First-principles data

revPBE gives neutral Ta on the Li site (Ta_Li) in LiNbO3-type LiTaO3 (simulation box of 40 atoms) a calculated maximum bandgap in the neighbourhood of the Fermi energy of 2.666 eV and a calculated energy gap between occupied and unoccupied states of 0.152 eV. Measurements on undoped LiTaO3 (R3c) find a band gap of 4.8 eV (powder, UV-vis diffuse reflectance).
DFT-r2SCAN predicts that Cu substituting for Mg (site 2 of 2) in Mg3Zn2O5 in R-3m (1 in 12) has a calculated maximum bandgap in the neighbourhood of the Fermi energy of 1.476 eV and a calculated energy gap between occupied and unoccupied states of 0.000 eV.
PBE0 predicts that GaAlO3 in Cm has a calculated maximum bandgap in the neighbourhood of the Fermi energy of 5.782 eV and a calculated energy gap between occupied and unoccupied states of 5.782 eV. As measured, GaAlO3 (alloy, R-3c) has a band gap of 6.45 eV (film, XPS energy-loss onset).
DFT-PBE gives a Bi atom occupying a Pb lattice site (Bi_Pb) in PbB2GeO6 in R-3, #148 (1 of 4 replaced) a calculated maximum bandgap in the neighbourhood of the Fermi energy of 3.227 eV and a calculated energy gap between occupied and unoccupied states of 0.000 eV.
B3LYP+D3(BJ) predicts that Mg2ZnO3 in P-3m1, #164 has a calculated maximum bandgap in the neighbourhood of the Fermi energy of 5.403 eV and a calculated energy gap between occupied and unoccupied states of 5.403 eV.
DFT-PBE predicts that InGa3Al2P6 in P3m1, #156 has a calculated maximum bandgap in the neighbourhood of the Fermi energy of 1.018 eV and a calculated energy gap between occupied and unoccupied states of 1.018 eV.
r2SCAN+D3(BJ) gives a Bi atom occupying a Sn lattice site (Bi_Sn) in SnSi3O8 in Immm, #71 (1 of 4 replaced) a calculated maximum bandgap in the neighbourhood of the Fermi energy of 1.994 eV and a calculated energy gap between occupied and unoccupied states of 0.155 eV.
r2SCAN+rVV10 gives a F atom occupying an O lattice site (F_O) (site 1 of 2) in ScAl3O6 in R3, #146 (1 of 24 replaced) a calculated maximum bandgap in the neighbourhood of the Fermi energy of 5.667 eV and a calculated energy gap between occupied and unoccupied states of 0.000 eV.
HSE06@PBE gives neutral P on the Ga site (P_Ga) (site 4 of 5) in InGa5P6 in P3m1, #156 (simulation box of 36 atoms) a calculated maximum bandgap in the neighbourhood of the Fermi energy of 0.439 eV and a calculated energy gap between occupied and unoccupied states of 0.439 eV.
HSE06@PBE predicts that Li2PdO2 in Immm, #71 has a calculated maximum bandgap in the neighbourhood of the Fermi energy of 2.997 eV and a calculated energy gap between occupied and unoccupied states of 2.997 eV.
DFT-r2SCAN predicts that SnSi5 in P3m1, #156 has a calculated maximum bandgap in the neighbourhood of the Fermi energy of 0.227 eV and a calculated energy gap between occupied and unoccupied states of 0.227 eV.
DFT-PBE predicts that a neutral Se-on-S antisite (site 3 of 5) in a sheet of TiSn3S7Se (36-atom cell) has a calculated maximum bandgap in the neighbourhood of the Fermi energy of 0.495 eV and a calculated energy gap between occupied and unoccupied states of 0.495 eV.
DFT-PBEsol predicts that an O atom occupying a N lattice site (O_N) (next to 1 Al and 5 Sc) in Sc3AlN4 in I4/mmm, #139 (1 of 16 replaced) has a calculated maximum bandgap in the neighbourhood of the Fermi energy of 0.428 eV and a calculated energy gap between occupied and unoccupied states of 0.000 eV.
AM05 gives NbN in I41md, #109 a calculated maximum bandgap in the neighbourhood of the Fermi energy of 0.211 eV and a calculated energy gap between occupied and unoccupied states of 0.211 eV. In experiments on NbN (Fm-3m), the band gap is 0 eV (a metal, no gap).
DFT-r2SCAN gives Al4In7GaN12 in P3m1, #156 a calculated maximum bandgap in the neighbourhood of the Fermi energy of 0.842 eV and a calculated energy gap between occupied and unoccupied states of 0.842 eV.
DFT-PBEsol predicts that N substituting for O (site 4 of 4) in Cu2InAlO4 in P-6m2 (4.17% N) has a calculated maximum bandgap in the neighbourhood of the Fermi energy of 0.251 eV and a calculated energy gap between occupied and unoccupied states of 0.000 eV.